Computed values

| Crystal | Symmetry | Case | Theory | Remark | Result | expt. |
|---|---|---|---|---|---|---|
| SrRhIrGe2 | #119 | - | N12 | - | calculated band gap 0.00 eV | - |
| B2 NpAs | - | - | rVV10 | - | density of states within about 0.2 eV of the Fermi level 2.270 states/eV per atom; mean Fermi velocity 1.351 10⁵ m/s; spin polarisation near the Fermi level 95.62 %; shear modulus (Hill average) 13.85 GPa; Young's modulus (Hill average) 39.44 GPa; largest spin moment on one atom 3.661 μB | NpAs (Fm-3m): ordered moment 2.5 μB (for Np) |
| ordered Cd0.6Zn0.4Se0.4Te0.6 | #160 | shear strain of +4.5% between the [1-100] and [0001] directions | WC | - | mean electron effective mass 0.06 m_e | - |
| Co2FeAl | #225 | - | PET-OMat-S (machine-learned potential) | - | volume 11.5 Å³/atom | - |
| Tl4C2SeS5 | C2 | - | DFT-PBEsol | doubtful | mean electron effective mass 1.53 m_e | - |
| V2WSi6 | C222 | -1% uniaxial strain along [001] | DFT-r2SCAN | - | density of states within about 0.2 eV of the Fermi level 0.395 states/eV per atom; energy relative to the unstrained cell 1.606 meV/atom; uniaxial stress, positive in tension -4.518 GPa | - |
| C8H4Cr2S8P2 | #64 | - | DFT-HSE06 | doubtful | mean electron effective mass 3.11 m_e | - |
| D022 VAl3 | I4/mmm | - | HSEsol | - | density of states within about 0.2 eV of the Fermi level 0.117 states/eV per atom | - |
| SrCaAg2AsP | P-3m1 | -1.5% biaxial strain in the (0001) plane | N12 | - | volume 21.4 Å³/atom | - |
| Li2TiCl6 | P-31m | - | PET-OMAD-S+D3(BJ) (machine-learned potential) | - | shear modulus (Hill average) 13.62 GPa; Young's modulus (Hill average) 33.94 GPa; elastic constant C11 59.05 GPa; elastic constant C12 16.02 GPa; elastic constant C13 5.50 GPa; elastic constant C33 36.83 GPa | - |
| Pd4Ag2ZnGa | #123 | keeping the Pd4Ag2ZnHg lattice | DFT-PBEsol | - | bulk modulus 117 GPa | - |
| MnTe3 | P21/m | - | DFT-HSE06 | - | net magnetic moment 0.68 μB/atom | - |